Simulation summary

## Li$_{3}$TiF$_{8}$ (lithium titanium fluoride) (space group Cmcm)
r2SCAN results
μ$_{0M}$: 0.086 T

## ScNi9In2 (space group R-3m)
r2SCAN results
μ$_{0M}$: 0.23 T
P(E$_{F}$): -52 %

## Cs$_{2}$VI$_{4}$Br$_{2}$ (space group P$\bar{1}$)
r2SCAN+U+rVV10 results
μ$_{0M}$: 0.034 T

## ZrWFe4 (space group F-43m)
r2SCAN results
μ$_{0M}$: 1.30 T
P(E$_{F}$): 43 %

## Na$_{2}$TlCrBr$_{6}$ (sodium thallium chromium bromide) (space group R3)
r2SCAN+U+rVV10 results
μ$_{0M}$: 0.12 T

## Ti3Mo (space group Fm-3m)
r2SCAN results
μ$_{0M}$: 0.47 T
P(E$_{F}$): 18 %

## Mg15Co (space group P-6m2)
r2SCAN results
μ$_{0M}$: 0.053 T
P(E$_{F}$): -7 %

## CsPuMo2O8 (space group P-3m1)
r2SCAN+U results
μ$_{0M}$: 0.22 T

## intermetallic Gd$_{3}$Zn$_{11}$ (space group Immm)
r2SCAN results
μ$_{0M}$: 1.07 T
P(E$_{F}$): -11 %

## Ac$_{2}$CuNiO$_{6}$ (actinium copper nickel oxide) (space group Fm$\bar{3}$m)
r2SCAN+U results
μ$_{0M}$: 0.096 T
P(E$_{F}$): -14 %

## intermetallic La$_{3}$NiAu (space group C2/m)
r2SCAN results
μ$_{0M}$: 0.048 T
P(E$_{F}$): -3 %

## Rb3Cd2CrCl9 (space group C2/m)
r2SCAN+U+rVV10 results
μ$_{0M}$: 0.12 T

## intermetallic Ti$_{6}$MnRh$_{5}$ (space group Cmmm)
r2SCAN results
μ$_{0M}$: 0.025 T
P(E$_{F}$): 6 %

## MgNiFe4O8 (space group R3m, #160)
r2SCAN+U results
μ$_{0M}$: 0.94 T
lab value: MgNiFe4O8 (alloy, Fd-3m): saturation moment per atom = 0.2132 μB (nanostructure, 5 K, SQUID saturation magnetization)

## niobium(IV) sulfide (space group P6$_{3}$mc)
r2SCAN+rVV10 results
μ$_{0M}$: 0.16 T
P(E$_{F}$): -73 %

## Na$_{2}$TlPuBr$_{6}$ (sodium thallium plutonium bromide) (space group R3)
r2SCAN+U results
μ$_{0M}$: 0.17 T

## Tl$_{3}$AcNp$_{2}$Te$_{6}$ (thallium actinium neptunium telluride) (space group C2/m)
r2SCAN+rVV10 results
μ$_{0M}$: 0.21 T

## Ba$_{3}$UZr$_{2}$O$_{9}$ (barium uranium zirconium oxide) (space group P$\bar{3}$m1)
r2SCAN+U results
μ$_{0M}$: 0.098 T

## Co6GeB2 (space group Immm)
r2SCAN results
μ$_{0M}$: 0.98 T
P(E$_{F}$): -41 %

## Na$_{2}$SrNpO$_{4}$ (sodium strontium neptunium oxide) (space group P2/m)
r2SCAN results
μ$_{0M}$: 0.29 T

## intermetallic Co$_{2}$NiRh (space group I4/mmm)
r2SCAN results
μ$_{0M}$: 1.42 T
P(E$_{F}$): -57 %

## Sc4CBi2 (space group I4/mmm)
r2SCAN results
μ$_{0M}$: 0.087 T
P(E$_{F}$): 25 %

## intermetallic CoPt$_{2}$ (space group Immm)
r2SCAN results
μ$_{0M}$: 0.76 T
P(E$_{F}$): -29 %

## BaEuPBr (space group R3m)
r2SCAN+rVV10 results
μ$_{0M}$: 0.63 T
P(E$_{F}$): 89 %

## Sc3CrS6 (space group R-3)
r2SCAN results
μ$_{0M}$: 0.17 T

## EuMgSi (europium magnesium silicide) (space group Pnma)
r2SCAN results
μ$_{0M}$: 1.14 T
P(E$_{F}$): 100 %
lab value: saturation moment per atom = 2.3 μB (powder, 3 K, vibrating sample magnetometry)

## sillenite Bi$_{25}$FeO$_{40}$ (space group P23)
r2SCAN+U results
μ$_{0M}$: 0.054 T

## intermetallic Ba$_{8}$SrPd$_{4}$ (space group C2/m)
r2SCAN results
μ$_{0M}$: 0.010 T
P(E$_{F}$): -13 %

## Bi$_{2}$CuMnSe$_{5}$ (bismuth copper manganese selenide) (space group Cmc2$_{1}$)
r2SCAN+rVV10 results
μ$_{0M}$: 0.22 T
P(E$_{F}$): 98 %

## NaAgPuCl6 (space group P-31c)
r2SCAN+U results
μ$_{0M}$: 0.19 T

## CsCr$_{2}$ZrO$_{8}$ (cesium chromium zirconium oxide) (space group P$\bar{3}$m1)
r2SCAN+U results
μ$_{0M}$: 0.052 T
P(E$_{F}$): 100 %

## CaCoSi4O10 (space group Ccce)
r2SCAN+U results
μ$_{0M}$: 0.17 T